Within r2SCAN, the (113) surface plane of keatite silicon dioxide (remark: may be polar) is found to have an E_surf of 1.90 J/m2. Measurements on SiO2 (phase not stated) find a mean surface energy of 0.287 J/m².
Within HSE06 with spin-orbit coupling where it matters, averaged at 300 K, zinc diphosphide [No. 33] is found to have an average effective mass of holes with the HSE06 hybrid functional of 0.54 m0. Experimentally, ZnP2 (P21/c) has a hole mass of 4.27 m_e (along a, exciton reflectivity and transmission spectra).
Within r2SCAN+rVV10, RbYThTiO6 [No. 129] is found to have a mean surface energy of the equilibrium morphology of 0.54 J/m2, a relative area of the most exposed facet family in the Wulff construction of 62 %, a Wulff shape flatness of 4.09, an elongation of the Wulff shape of 1, a degree of sphericity of the equilibrium crystal habit of 0.67 and an E_f of a 5 nm nanoparticle of -3.493 eV/atom.
Ca4HfTi3O12 [P21/c] (ion: O, by: vacancy, directions: 3) was studied in HSE06 (on a learned potential's structures, which DFT didn't relax again where its forces were small, with any size correction from that potential's own relaxations, and in HSE06's lattice), where its O vacancy migration barrier for 3D diffusion (HSE06) equals 0.55 eV.
Cs2TiTe3 [No. 63] was studied in HSE06, where its computed minimum vertical gap between the valence and conduction bands equals 1.16 eV and its computed Eg (with SOC) equals 1.11 eV.
Sc7W3O20 [No. 18] was studied in r2SCAN+U, where its decomposition energy ΔEd (compound minus competing phases) equals 37 meV atom⁻¹.
MgV10Cu7 [No. 38] was studied in r2SCAN, where its density ρ equals 6.90 g/cm³, its decomposition energy ΔEd (compound minus competing phases) equals 41 meV atom⁻¹, its crystal binding energy relative to isolated atoms equals 4.19 eV/atom and its density of states at the Fermi level equals 0.68 per eV per atom.
LaPtThN3 [Imm2] was studied in r2SCAN, where its average volume per atom equals 15.4 Å³/atom.
NaLiCuPO4 [No. 145] was studied in derived from HSE06, and from the study of self-trapping (r2SCAN, with the carrier's self-interaction removed), with any spin-orbit correction, where its computed band gap (including any spin-orbit correction) minus the self-trapped hole level depth equals 1.39 eV.
Within r2SCAN, Na5Ta12N20 [No. 12] is found to have an average volume per atom of 12.0 Å³/atom.
Within r2SCAN, RbTeOF5 [No. 1] is found to have a shear modulus of 9 GPa and a Young's modulus (Y) of 22 GPa.
The (110) surface plane of Ba2HfZrO6 [No. 225] was studied in r2SCAN, where its E_surf equals 1.38 J/m2.
Cu21Mn3Si3O12(PO4)5 [No. 143] was studied in r2SCAN, where its average volume per atom equals 11.7 Å³/atom.
Within r2SCAN+rVV10, Sr2TiGeO6 [No. 123] is found to have a shear modulus of 132 GPa and a Young's modulus (Y) of 323 GPa.
Within r2SCAN+U+rVV10, the (100) surface plane of Cu2AuO4 [No. 15] is found to have an E_surf of 1.48 J/m2.
Within HSE06, BePtBr6 [C2221] is found to have a computed electronic band gap of 2.36 eV.
Within r2SCAN+rVV10, the (010) surface plane of B4AsP3 [No. 31] is found to have an E_surf of 1.65 J/m2.
Within r2SCAN, Zr3Al [No. 194] is found to have a density ρ of 5.92 g/cm³, a decomposition energy ΔEd (compound minus competing phases) of 9 meV atom⁻¹, a crystal binding energy relative to isolated atoms of 5.47 eV/atom and a density of states at the Fermi level of 0.60 per eV per atom. In the lab, Zr3Al (Pm-3m) shows a density of 5.971 g/cm³ (X-ray density).
The (112) surface plane of HfV2Ga4 [No. 139] was studied in r2SCAN, where its WF equals 4.46 eV.
Within r2SCAN, Mn4InAl5 [No. 129] is found to have an average volume per atom of 15.8 Å³/atom.
Within r2SCAN+rVV10, the (100) surface of In7GaS8 [Pm] is found to have an E_surf of 0.62 J/m2.
silicon carbide [No. 55] was studied in r2SCAN, where its formation energy from the elements equals -0.24 eV/atom. Measurements on SiC (β, cubic, F-43m) find a formation enthalpy of -65.3 kJ/mol (298 K).
Within HSE06, sodium amidoborane [No. 61] is found to have a computed electronic band gap of 5.55 eV.
The (11-20) surface plane of Mn6Co13 [No. 148] was studied in r2SCAN, where its E_surf equals 2.58 J/m2.
Within r2SCAN+rVV10, a neutral Ag monovacancy in Ag2HgSnTe2S2 [No. 5] (Ag-rich chemical potentials) is found to have a defect formation enthalpy ΔHf of 0.46 eV.
Within r2SCAN+U+rVV10, the (0001) surface of Cu23O12 [P-3m1] is found to have an E_surf of 0.68 J/m2.
CaTi2Ta4N10 [No. 38] was studied in r2SCAN, where its density ρ equals 8.08 g/cm³ and its crystal binding energy relative to isolated atoms equals 6.74 eV/atom.
Within r2SCAN+rVV10, Cs2Sb3As3Te [P-1] is found to have a computed electronic band gap of 1.34 eV.
Within r2SCANh, chalcopyrite copper iron sulfide is found to have a computed electronic band gap of 1.32 eV. In experiments on it, the band gap is 0.53 eV (chalcopyrite).
Within r2SCAN, Ir2As3Te [No. 4] is found to have a shear modulus of 65 GPa and a Young's modulus (Y) of 171 GPa.
Zr2Fe3Co [R-3m] was studied in r2SCAN, where its shear modulus equals 74 GPa and its Young's modulus (Y) equals 189 GPa.
Within r2SCAN+U+rVV10, Li2CoO2 [No. 164] is found to have a density ρ of 4.11 g/cm³.